{"compound": "zirconium molybdate (ZrMo₂O₈)", "space_group": "#164", "method": "r2SCAN+D3(BJ)", "average volume per atom [Å^3/atom]": 15.7, "observed": "ZrMo2O8 (C2/c): volume 13.00 Å³/atom (diffraction)"}
{"compound": "thorium nitride iodide (ThNI)", "system": "two-dimensional crystal", "method": "DFT-PBEsol", "mean distance to the closest neighbouring atom [Å]": 2.713, "geometric thickness (center to center of the outermost atoms) [Å]": 6.179, "a-axis length [Å]": 4.069, "average distance from the Th site to its 4 nearest neighbors [Å]": 2.331}
{"compound": "Ag₂Ga₂ScSr", "space_group": "#164", "system": "+2.25% uniaxial strain along [0001], other dimensions held", "method": "DFT (r2SCAN)", "mean distance to the closest neighbouring atom [Å]": 2.835, "shortest Sr–X distance (X in the first shell) [Å]": 3.533, "maximum distance from Sr to its first-shell neighbors [Å]": 3.802}
{"compound": "Ge₄TiV", "space_group": "#22", "system": "+0.8% biaxial strain in the (001) plane", "method": "DFT-PBEsol", "average volume per atom [Å^3/atom]": 15.0}
{"compound": "MnPtY", "space_group": "#51", "method": "DFT-PBEsol", "remark": "not the ground state", "formation enthalpy [eV per atom]": -0.40}
{"compound": "Cs2FeBrF6", "space_group": "I4/mmm", "system": "-1.2% uniaxial strain along [110]", "method": "MACE-MPA-0 (machine-learned potential)", "energy relative to the unstrained structure [meV per atom]": 0.303, "σ_uniaxial (tensile > 0) [GPa]": -0.388}
{"compound": "Ga₂HfO₅", "space_group": "#63", "method": "DFT-PBEsol", "average volume per atom [Å^3/atom]": 12.0}
{"compound": "Cu2CoI4", "space_group": "Fmm2", "method": "DFT-PBEsol", "computed energy band gap [eV]": 0.24}
{"compound": "FO₃SeY", "space_group": "#2", "method": "vdW-DF-cx", "electron effective mass [m_e]": 2.05}
{"compound": "CdCl2-type cobalt(II) chloride", "method": "MS2", "magnetization M [μ_B/atom]": 1.00}
{"compound": "mercuric telluride (HgTe)", "space_group": "#181", "method": "DFT-PBEsol", "near-Fermi-level density of states (DOS, window half-width ≈ 0.2 eV) [states/eV per atom]": 0.046}
{"compound": "indium(III) nitride (InN)", "space_group": "#160", "method": "r2SCAN50", "computed energy band gap [eV]": 2.93, "observed": "InN (P63mc): band gap 0.67 eV"}
{"compound": "C₆H₈O₅", "space_group": "#13", "system": "at 3 GPa", "method": "r2SCAN+rVV10", "computed direct band gap [eV]": 3.376}
{"compound": "Cu₂GaMnSe₄", "space_group": "#40", "method": "DFT-PBEsol", "remark": "not the ground state", "average volume per atom [Å^3/atom]": 21.4}
{"compound": "Ba2FePtO6", "space_group": "Fm-3m", "system": "+1.6% biaxial strain in the (110) plane", "method": "MS2", "magnetization M [μ_B/atom]": 0.60}
{"compound": "Al₄Co₅Ge", "space_group": "#123", "method": "MACE-MPA-0 (machine-learned potential)", "stiffness matrix element C44 [GPa]": 124.1, "Hill-averaged Poisson ratio": 0.276, "speed of sound (longitudinal, polycrystalline) [km/s]": 6.940, "shear sound speed (polycrystalline) [km/s]": 3.859, "θD^el [K]": 564.9}